Pd3Pt3Ag2 (C2/m) by DFT-HSE06 → formation energy per atom -0.05 eV per atom
HgP2Sr2 (I4/mmm) by r2SCAN0 → computed lowest direct bandgap 2.583 eV
rhombohedral alite (tricalcium silicate), +0.5% strain applied along the [0001] axis by rigid-ion Morse (force field) → V/N 14.0 Å3/atom [experimental value: unstrained Ca3SiO5 (R3m): volume = 13.10 Å³/atom (diffraction)]
AuK4P2Rb (R-3m) by PET-MAD-S 1.6+D3(BJ) (machine-learned potential) → minimum optical phonon frequency ω_min at the Γ point (imaginary modes negative) 48.00 1/cm
gray tin (tin) by revTPSS → near-Fermi-level density of states (DOS, window half-width ≈ 0.4 eV) 0.079 states/eV per atom
ordered Sn0.9Si0.1 (R3m), (0001)-plane biaxial strain: +1% by DFT-PBEsol → minimum optical phonon frequency ω_min at the Γ point (imaginary modes negative) 26.04 1/cm
CGe3NbSi3 (R3m) by DFT-PBEsol → formation energy per atom 0.21 eV per atom
Ta2CrMn2Co (C2/m) by DFT-HSE06 → V/N 12.8 Å3/atom